Computed values

We ran rVV10+U on Sr₂PbMnO₆ [P3̄m1, No. 164] (remark: not the ground state) and found that its hole mass (harmonic mean over directions) is 1.834 m_e and its largest spin moment on one atom is 2.981 μB.

We ran DFT (PBEsol) on Ti2TaNbB8 [Pmmm] and found that its longest distance from Nb to its first shell of neighbours is 2.428 Å.

We ran RPBE on SrTiO₃ [Amm2, No. 38] (remark: doubtful: it includes the strain energy of another functional's geometry) and found that its formation energy is -2.95 eV per atom. In experiments on SrTiO3 (Pm-3m), the formation enthalpy is -1672.4 kJ/mol (298 K).

We ran DFT (PBE) on InAlO₃ [P6₃/mmc, No. 194] and found that its calculated smallest direct gap is 2.454 eV.

When TiTaSnS₆ [P3m1, No. 156] (under 4 GPa pressure) is calculated with PBE+D3(BJ), the volume is 18.3 Å³ per atom.

When BN [P6̄m2, No. 187] is calculated with vdW-DF-C09, the volume is 8.4 Å³ per atom. When BN (F-43m) is measured, the volume is 5.91 Å³/atom (diffraction).

We ran DFT (LDA) on NiCuAl [F4̄3m, No. 216] and found that its density of states within about 0.2 eV of the Fermi level is 0.538 states/eV per atom and its mean Fermi velocity is 7.101 10⁵ m/s.

When ordered Mg₁.₅Zn₁.₅As₂ [P4̄2m, No. 111] is calculated with DFT (r2SCAN), the hole mass (harmonic mean over directions) is 0.189 m_e.

When ordered Mg₀.₇₅Cd₀.₂₅CuO₂ [Amm2, No. 38] is calculated with DFT (PBE), the formation energy is -1.33 eV per atom.

When rhombohedral BiAlO₃ (P = 2.5 GPa, initial space group R3c) is calculated with DFT (PBE), the calculated band gap is 2.84 eV.

We ran PBE+D3 on Se [P3₁21, No. 152] and found that its bulk modulus is 22 GPa. Experimentally, Se (P3121) has a bulk modulus of 9.1 GPa (hexagonal, 298 K).

We ran rev-vdW-DF2 on MoPI [P6̄m2, No. 187] (under 1.5 GPa pressure) and found that its lattice constant a is 3.373 Å, its lattice constant c is 12.28 Å, its density is 6.966 g/cm³ and its mean distance to the nearest neighbour is 2.615 Å.

When Sc₅YN₆ [C2/m, No. 12] is calculated with DFT (r2SCAN), the formation energy is -2.15 eV per atom.

We ran DFT (LDA) on ordered AlP₀.₂₅As₀.₇₅ [Pmm2, No. 25] and found that its calculated smallest direct gap is 1.278 eV.

We ran DFT (PBEsol) on a two-dimensional crystal of CdSeMoO₆ (in-plane strain: +1.5%, biaxial) (remark: doubtful) and found that its electron effective mass is 2.88 electron masses.

When CuSb₄ [Ccce, No. 68] is calculated with DFT (PBEsol), the volume is 24.2 Å³ per atom.

When ZnS [P6₃/mmc, No. 194] is calculated with mBJ, the calculated smallest direct gap is 3.258 eV. Experimentally, ZnS (sphalerite, F-43m) has a band gap of 3.6 eV (at Γ).

When CuAu-I-type PtMn ([100]–[001] shear strain: +1.5%) is calculated with DFT (PBEsol), the density of states within about 0.4 eV of the Fermi level is 0.524 states/eV per atom and the largest spin moment on one atom is 3.545 μB. In experiments on unstrained PtMn (P4/mmm), the ordered moment is 4.3 μB (for Mn, neutron diffraction).

We ran DFT (PBEsol) on MgAl [P2/m, No. 10] (uniaxial ε_[001] = +1%, ε⊥ = 0) and found that its mean distance to the nearest neighbour is 2.901 Å, its shortest distance from Mg to its first shell of neighbours is 2.933 Å and its longest distance from Mg to its first shell of neighbours is 3.502 Å.

When Al2NP [P3m1] (-1.5% biaxial strain in the (10-10) plane) is calculated with DFT (PBE), the lattice constant c is 5.707 Å, the density is 2.743 g/cm³, the mean distance to the nearest neighbour is 2.022 Å, the shortest distance from Al to its first shell of neighbours is 1.895 Å, the longest distance from Al to its first shell of neighbours is 2.089 Å and the strain normal to the (10-10) plane is 1.067 %.

When Zr6Os6FeGa16 [Fm-3m] is calculated with DFT (PBE), the calculated gap between filled and empty bands at the mesh's k-points, which can be wider than the band gap (0 if under 0.1 eV) is 0.00 eV.

We ran HSEsol on ordered GaP₀.₄As₀.₆ [Imm2, No. 44] and found that its calculated band gap is 1.81 eV. Experimentally, GaP0.4As0.6 (alloy, F-43m) has a band gap of 1.91 eV (300 K).

We ran DFT (PBEsol) on ThOs₂B₂ [Fddd, No. 70] (biaxially strained by +0.5% in the (010) plane) and found that its lowest optical phonon at the zone centre (negative if imaginary) is 57.53 cm⁻¹.

We ran DFT (PBE) on Ta2Nb2CN3 [P-6m2] (remark: doubtful) and found that its density of states within about 0.2 eV of the Fermi level is 0.384 states/eV per atom.